DFT results

We ran r2SCAN on the silver sulfide Ag2S3 (Fdd2) and found that its high-frequency dielectric constant ε_∞ (r2SCAN) is 7.10.
We ran r2SCAN on baddeleyite-type TiO2 (P21/c) and found that its high-frequency dielectric constant ε_∞ (r2SCAN) is 6.89. When TiO2 (P42/mnm) is measured, the electronic permittivity is 6.34 (average over crystal directions).
We ran r2SCAN on HfZrFe2Ru2Si2 (P-4m2) and found that its high-frequency dielectric constant ε_∞ (r2SCAN) is 26.03.
When Rb4Sr2ZrNbO7N (Pc) is calculated with r2SCAN, the high-frequency dielectric constant ε_∞ (r2SCAN) is 3.61.
When MgPtMoO6 (P312) is calculated with r2SCAN, the high-frequency dielectric constant ε_∞ (r2SCAN) is 6.43.
When aluminum orthoarsenate (P-1) is calculated with r2SCAN, the high-frequency dielectric constant ε_∞ (r2SCAN) is 2.99.
We ran r2SCAN on BiAl(AsO3)(BO3) (P1) and found that its high-frequency dielectric constant ε_∞ (r2SCAN) is 3.31.
We ran r2SCAN on ZnInAl4As5Te (Pmc21) and found that its high-frequency dielectric constant ε_∞ (r2SCAN) is 8.68.